Computed values

We ran r2SCAN meta-GGA on the titanium tantalum niobium carbide TiTaNbC₃ (space group P4mm) and found that its volume is 10.9 Å³/atom.
We ran r2SCAN+rVV10 on eta-trimanganese dinitride (ε_[001] = -0.8%, uniaxial) and found that its volume is 10.4 Å³/atom.
We ran r2SCAN meta-GGA on BaSi₆N₈O (space group Imm2) (under biaxial strain of -1.2% in the (001) plane) and found that its volume is 11.7 Å³/atom.
When Ag₂CdHfSe₂Te₂ (space group Fmm2) is calculated with BEEF-vdW, the volume is 32.3 Å³/atom.
We ran MACE-MPA-0 (machine-learned potential) on the rubidium potassium scandium chloride RbK₂ScCl₆ (space group R3̄) (ε_[112̄0] = +0.5%, uniaxial) and found that its volume is 33.3 Å³/atom.
When AlPGeS (space group P3m1) is calculated with r2SCAN+D3(BJ), the volume is 21.9 Å³/atom.
When La2S3 (space group Pnma) is calculated with N12, the volume is 24.1 Å³/atom. Measurements on it find a volume of 25.78 Å³/atom (diffraction).
We ran r2SCAN+D4 on the cesium copper selenide CsCuSe (space group Cmcm) (ε_[100] = +2.4%, uniaxial) and found that its volume is 36.5 Å³/atom.
When Li3AgGe2O6 (space group P21) is calculated with HSE06 hybrid DFT, the volume is 12.0 Å³/atom.
We ran PET-OMat-S (machine-learned potential) on Sn2Ge3Se2Te3 (space group Cm) and found that its volume is 28.7 Å³/atom.
When wurtzite zinc monoxide (space group P6₃mc) (under biaxial strain of +2.4% in the (101̄0) plane) is calculated with DFT-LDA, the volume is 11.6 Å³/atom. In the lab, unstrained ZnO (P63mc) shows a volume of 11.90 Å³/atom (293 K, diffraction).
When Ta₂AsP (space group R3m) is calculated with DFT (PBEsol), the volume is 16.4 Å³/atom.
We ran vdW-DF-cx on RhSn2 (space group Fm-3m) and found that its volume is 21.2 Å³/atom. In the lab, RhSn2 (I4/mcm) shows a volume of 19.37 Å³/atom (diffraction).
When Li2PbGeS3Se (space group Cm) (+1% biaxial strain in the (010) plane) is calculated with PET-MAD-S 1.6 (machine-learned potential), the volume is 22.1 Å³/atom.
When ZrSiGe₂O₈ (space group Immm) (at p = 5 GPa) is calculated with r2SCAN meta-GGA, the volume is 9.7 Å³/atom.
We ran optPBE-vdW on the lithium silver bismuth sulfide Li₂AgBiS₄ (space group I4̄2m) and found that its volume is 23.6 Å³/atom.
We ran LDA+U on Mo₂CrS₂Se₄ (space group P3m1) (under biaxial strain of -1% in the (0001) plane) (remark: not the ground state; doubtful) and found that its volume is 18.4 Å³/atom.
When Mo₂STe₃ (space group P3̄m1) (under biaxial strain of -3% in the (0001) plane) is calculated with BEEF-vdW, the volume is 23.8 Å³/atom.
We ran MACE-MPA-0 (machine-learned potential) on the magnesium zinc selenide MgZn₃Se₄ (space group Pm) and found that its volume is 24.6 Å³/atom.
We ran DFT (PBEsol) on magnesium aluminium oxide (space group Cmcm) (ε_[100] = +1.5%, uniaxial) and found that its volume is 8.7 Å³/atom. Experiment gives unstrained MgAl2O4 (Fd-3m) a volume of 9.45 Å³/atom (diffraction).
When Sc₂AsPS₈ (space group P1) is calculated with vdW-DF3-opt1, the volume is 21.7 Å³/atom.
When intermetallic Pd₃AuInSn (space group P3m1) is calculated with SevenNet-l3i5 (machine-learned potential), the volume is 17.7 Å³/atom.
We ran PET-OMAD-S+D3(BJ) (machine-learned potential) on ScSbSe₃ (space group P2₁/m) (ε_[100] = -2%, uniaxial) and found that its volume is 23.9 Å³/atom.
We ran r2SCAN meta-GGA on the copper titanium fluoride Cu₂TiF₆ (space group P3̄1m) and found that its volume is 11.7 Å³/atom.